Simulation summary

NiFe (P2/m) / SevenNet-l3i5 (machine-learned potential) / volume: 11.4 Å³ per atom [expt.: NiFe (P4/mmm): volume = 11.49 Å³/atom (diffraction)]
InO3V (R3c), -2.4% strain applied along the [0001] axis / PBEsol / volume: 10.9 Å³ per atom
Mo2NbW (C2/m) / PBEsol / volume: 15.9 Å³ per atom
SbGaP2 (P-4m2) / r²SCAN / volume: 24.8 Å³ per atom
FeNi4Pd2Pt (P4mm) / PET-OMat-S (machine-learned potential) / volume: 12.8 Å³ per atom
AlAs6GaIn4 (P3m1), (0001) in-plane biaxial strain of +2.4% / PET-OMAD-S (machine-learned potential) / volume: 27.3 Å³ per atom
orthorhombic ZnSiN2 (Pna21) / PBEsol / volume: 10.3 Å³ per atom
Hf2ZrNbO8 (Amm2) / PET-OMat-S (machine-learned potential) / volume: 11.2 Å³ per atom
Al2CoCu (Fm-3m) / SevenNet-0 (machine-learned potential) / volume: 12.2 Å³ per atom
AgMo (Cmmm) / PBEsol / volume: 15.8 Å³ per atom
L11 NiCu (R-3m), at 1.5 GPa / PBEsol / volume: 10.7 Å³ per atom
FeCuB8 (C2/m) / PBEsol / volume: 7.7 Å³ per atom
ζ-Fe2N-type CW2, +1.6% strain applied along the [001] axis / PBEsol / volume: 12.4 Å³ per atom
NiO6Sr2Te (I4/m), +1% strain applied along the [001] axis / MACE-MPA-0 (machine-learned potential) (remark: not the ground state) / volume: 13.0 Å³ per atom [expt.: unstrained NiO6Sr2Te (C2/m): volume = 12.34 Å³/atom (diffraction)]
CdS4Zn3 (Pm) / Stillinger-Weber (force field) / volume: 21.0 Å³ per atom
AlIr (Pnma) / r²SCAN / volume: 14.5 Å³ per atom